- GeSi2O6 (space group C2), +2.4% biaxial strain in the (010) plane: GGA-PBE theoretical band-gap energy 4.29 eV
- Cd3HgS3Se (space group Pm), -1.5% uniaxial strain along [001]: B3PW91 theoretical band-gap energy 1.64 eV
- GaCuSiO4 (space group Cc, monoclinic), (001) plane strained biaxially by +0.5%: r²SCAN theoretical band-gap energy 0.97 eV
- TiSi3O8 (space group R3m), +2.25% shear strain between [0001] and [1-100]: DFT-LDA theoretical band-gap energy 4.27 eV
- Hf2LaNaO6 (space group P4/mmm, tetragonal): HSE06@PBE theoretical band-gap energy 5.38 eV
- Pb6SeTe5 (space group C2/m, monoclinic): GLLB-SC theoretical band-gap energy 1.47 eV
- In8Se7S (space group P3m1): DFT-LDA theoretical band-gap energy 0.22 eV
- ordered PbS0.5Se0.5 (space group R-3m, rhombohedral): DFT-LDA theoretical band-gap energy 0.25 eV [experiment: PbS0.5Se0.5 (alloy, Fm-3m): band gap = 0.33 eV (300 K)]
- phenacite-type germanium(IV) nitride, relaxed from P63: HSE06@PBE theoretical band-gap energy 3.31 eV
- Cs3TaO8 (space group I-42m), -1.5% biaxial strain in the (110) plane: HSE06@PBE theoretical band-gap energy 5.46 eV
- PbZrO3 (lead zirconium oxide) (space group Amm2, orthorhombic), (001) plane strained biaxially by -1%: HSE06@PBE theoretical band-gap energy 3.73 eV
- SnSi5C6 (space group C2), at 20 GPa: HSE06@PBE theoretical band-gap energy 2.28 eV
- ordered Sn0.5Ge0.5S2 (space group P3m1, trigonal): HSE theoretical band-gap energy 1.44 eV
- Al5P3As2 (space group Cm): PBE+D3(BJ) theoretical band-gap energy 1.43 eV
- ordered GeS0.125Se0.875 (space group Cm, monoclinic), (001) plane strained biaxially by +0.8%: optB88-vdW theoretical band-gap energy 0.92 eV
- wurtzite cadmium selenide: B3LYP theoretical band-gap energy 1.64 eV [experiment: band gap = 1.7 eV (hexagonal)]
- cubic CsCdCl3 (space group Pm-3m): GGA-PBEsol theoretical band-gap energy 1.66 eV [experiment: CsCdCl3 (P63/mmc): optical gap = 4.75 eV (optical absorption)]
- Ni3Pd3FeMn (space group P-4m2, tetragonal), uniaxially strained by -0.5% along [110]: GGA-PBEsol theoretical band-gap energy 0.00 eV
- MoMgPb2O6 (space group I4/m, tetragonal), -3% biaxial (001) strain at constant perpendicular cell length: DFT-LDA theoretical band-gap energy 1.08 eV
- ordered In0.5Ga0.5N (space group R-3m, rhombohedral): GGA-PBEsol theoretical band-gap energy 0.31 eV [experiment: In0.5Ga0.5N (alloy, wurtzite, P63mc): band gap = 1.75 eV (film, 295 K, optical absorption)]
- 2H-molybdenum ditelluride (space group P6_3/mmc, hexagonal), external pressure of 1.5 GPa: GW (G0W0 from PBE) theoretical band-gap energy 0.85 eV [experiment: MoTe2 (2H, P63/mmc) at ambient pressure: band gap = 1.0 eV (indirect, bulk)]
- Pb3Sn (space group P3m1, trigonal): r²SCAN+SOC theoretical band-gap energy 0.00 eV
- ordered Sn0.5Ge2.5N4 (space group R-3m, rhombohedral): HSE06@PBE theoretical band-gap energy 2.78 eV
- MoSSe (space group P-3m1, trigonal), +4.5% [0001] uniaxial strain, lateral dimensions fixed: GFN1-xTB (tight binding) (remark: doubtful: it relaxed to a cell whose proportions differ from the given one's by over 8%) theoretical band-gap energy 1.04 eV [experiment: MoSSe (P3m1): optical gap = 1.78 eV (film, 1 layer, 0 K, photoluminescence of the neutral exciton)]
- P2TeO8 (space group Pnnm, orthorhombic): r²SCAN theoretical band-gap energy 0.37 eV
- Sn2CuAgNi4 (space group R-3m, rhombohedral), uniaxially strained by +0.75% along [0001]: DFT-LDA theoretical band-gap energy 0.00 eV
- NaLiLa2Sn4O12 (space group Pm): HSE theoretical band-gap energy 3.79 eV
- wurtzite aluminium phosphide, uniaxially strained by -2% along [1-100]: PBE0 theoretical band-gap energy 3.16 eV [experiment: unstrained AlP (F-43m): band gap = 2.45 eV (300 K, indirect absorption edge)]
- Au2Bi2PNCl2 (space group R3m): rVV10 theoretical band-gap energy 0.00 eV
- Si2GeC (space group P3m1, trigonal): DFT-LDA theoretical band-gap energy 0.00 eV
- 2H-WS2 (space group P63/mmc): optB88-vdW theoretical band-gap energy 1.04 eV [experiment: band gap = 1.4 eV (indirect, bulk)]
- LiHP2O6 (space group R32): PBE+D3(BJ) theoretical band-gap energy 3.18 eV